Compound & Space group & Case & experimental value & Functional & Remark & Result \\
\hline
InAgTe$_2$ & R3m, No. 160 & biaxial ε$_∥$ = -0.8%, (11-20) plane & - & AM05 & - & density of states within about 0.2 eV of the Fermi level 0.447 states/eV per atom; mean Fermi velocity 6.126 10⁵ m/s; energy relative to the unstrained cell 0.482 meV/atom; mean in-plane stress, positive in tension -0.423 GPa \\
BaMnGe & P4/nmm & -2.4% biaxial strain in the (001) plane & unstrained BaMnGe (P4/nmm): ordered moment 3.7 μB (powder, for Mn, neutron diffraction) & r²SCAN & - & density of states within about 0.2 eV of the Fermi level 0.382 states/eV per atom; largest spin moment on one atom 3.815 μB \\
Na$_2$As$_2$SnS$_6$ & P-3, No. 147 & - & - & SevenNet-0 (machine-learned potential) & without LO-TO splitting & highest zone-center phonon frequency 359 cm⁻¹ \\
AlScB$_2$N$_4$ & P1, No. 1 & ordered, space group P1, 67% unlike pairs & - & HSEsol & doubtful: the cells may differ in a second way, such as a distortion that only some of them made, so their differences needn't come from the stated change & calculated band gap 3.23 eV \\
Co$_2$HfSi & P4/mmm, No. 123 & +1% strain along the [110] axis, no transverse cell relaxation & - & PBEsol & - & density of states within about 0.2 eV of the Fermi level 0.732 states/eV per atom; energy relative to the unstrained cell 1.102 meV/atom; uniaxial stress, positive in tension 2.859 GPa \\
Al$_4$CdMgO$_8$ & F-43m, No. 216 & - & - & PBEsol+D3 & - & mean electron effective mass 0.33 electron masses \\
PtPd2NiSi4 & Pm & -1.5% biaxial strain in the (001) plane & - & PBEsol & - & density of states within about 0.2 eV of the Fermi level 0.316 states/eV per atom; energy relative to the unstrained cell 5.293 meV/atom; mean in-plane stress, positive in tension -4.062 GPa \\
TiGeSi4N8 & F-43m & - & - & PBE & - & volume 9.2 Å³ per atom \\